Task: estimate the EAM (force field) result for NiCuAl2 [Cmmm, no. 65] (remark: without LO-TO splitting).
Answer: ω_max(Γ) 320 cm^-1

Q: What does PBEsol give for hexagonal TiB2 (pressure: 12 GPa) (remark: without LO-TO splitting)?
A: The ω_max(Γ) is 949 cm^-1.

Q: What does PET-MAD-S 1.6 (machine-learned potential) give for Sc3InN4 [P4/mmm] (+2% uniaxial strain along [100], other dimensions held) (remark: without LO-TO splitting)?
A: The ω_max(Γ) is 623 cm^-1.

Q: What does GFN1-xTB (tight binding) give for In4PAs2Sb [Amm2, no. 38] (remark: without LO-TO splitting)?
A: The ω_max(Γ) is 326 cm^-1.

Q: What does MACE-MPA-0 (machine-learned potential) give for CoAgSi2 [Pmn21, no. 31] (remark: without LO-TO splitting)?
A: The ω_max(Γ) is 346 cm^-1.

Task: estimate the PET-OMat-S (machine-learned potential) result for TaIr3O8 [Cmmm] (remark: without LO-TO splitting).
Answer: ω_max(Γ) 784 cm^-1

Q: What does PBEsol give for Ba2ZrTiO6 [P4/mmm, no. 123] (remark: without LO-TO splitting)?
A: The ω_max(Γ) is 751 cm^-1.

Q: What does PET-MAD-S 1.6+D3(BJ) (machine-learned potential) give for InBNP [P3m1] (remark: without LO-TO splitting)?
A: The ω_max(Γ) is 898 cm^-1.

Q: What does PBEsol give for a 2D sheet of GaTe (in-plane ε_xx = ε_yy = +2.4%) (remark: without LO-TO splitting)?
A: The ω_max(Γ) is 276 cm^-1.

Q: What does PET-OMat-S (machine-learned potential) give for LiF [Fm-3m, no. 225] (remark: without LO-TO splitting)?
A: The ω_max(Γ) is 253 cm^-1.
As measured, it has a highest zone-centre phonon of 305.2 cm⁻¹.

Q: What does PBEsol give for PbSnHf2O6 [P4/mmm, no. 123] (remark: without LO-TO splitting)?
A: The ω_max(Γ) is 783 cm^-1.

Task: estimate the EAM (force field) result for AgCuAl6 [P4/mmm, no. 123] (remark: without LO-TO splitting).
Answer: ω_max(Γ) 286 cm^-1